DFT results

Experiment gives unstrained CuSiO3 (R-3) a volume of 15.50 Å³/atom (diffraction).
Task: estimate the rev-vdW-DF2 result for CuSiO3 (No. 51) (-2.4% biaxial strain in the (001) plane) (remark: not the ground state).
Answer: V/N 11.4 Å³/atom

Task: estimate the MS-PBEl result for CdSnBi2 (No. 225) (at 6 GPa).
Answer: V/N 25.6 Å³/atom

Task: estimate the r2SCAN+SOC result for Zr4Ti2NbBi (No. 38).
Answer: V/N 21.2 Å³/atom

Q: What does optB88-vdW give for C3H12AlN (No. 160) (at 1 GPa)?
A: The V/N is 8.5 Å³/atom.

Q: What does PET-OMat-S (machine-learned potential) give for Hf6InGaN (No. 156)?
A: The V/N is 18.9 Å³/atom.

Task: estimate the PBEsol result for K2ZrF4Br2 (I4/mmm).
Answer: V/N 24.2 Å³/atom

Task: estimate the r2SCAN result for Cd2HgS3 (No. 44).
Answer: V/N 25.7 Å³/atom

Task: estimate the r2SCAN result for Cs2RbTaS2Se2 (Ccc2).
Answer: V/N 38.0 Å³/atom

Measurements on unstrained MgTiO3 (R-3) find a volume of 10.25 Å³/atom (diffraction).
Task: estimate the HSE06 result for lithium niobate-type MgTiO3 (+1.5% uniaxial strain along [1-100]).
Answer: V/N 10.2 Å³/atom

Experimentally, Bi2S3 (Pnma) at ambient pressure has a volume of 25.11 Å³/atom (diffraction).
Q: What does PBEsol give for Bi2S3 (No. 166) (at 2 GPa)?
A: The V/N is 22.5 Å³/atom.

When unstrained C20H16Br2 (P-1) is measured, the volume is 10.60 Å³/atom (133 K, diffraction).
Task: estimate the HSE06+D3 result for C20H16Br2 (No. 2) (-0.75% biaxial strain in the (001) plane).
Answer: V/N 10.6 Å³/atom

Q: What does PET-OMat-S (machine-learned potential) give for Mg2Zn2S2TeSe (No. 6)?
A: The V/N is 24.9 Å³/atom.

Q: What does PET-MAD-S 1.6 (machine-learned potential) give for Au3Cu7 (No. 12)?
A: The V/N is 13.5 Å³/atom.

When C16H8N2 (P-1) is measured, the volume is 10.38 Å³/atom (103 K, diffraction).
Q: What does HSE06+D3(BJ) give for C16H8N2 (No. 2) (remark: doubtful: the cell isn't fully relaxed)?
A: The V/N is 10.3 Å³/atom.

Task: estimate the MS1 result for K2MnI6 (No. 225).
Answer: V/N 41.2 Å³/atom

Q: What does PBEsol give for Pt2Tl3 (No. 164)?
A: The V/N is 21.7 Å³/atom.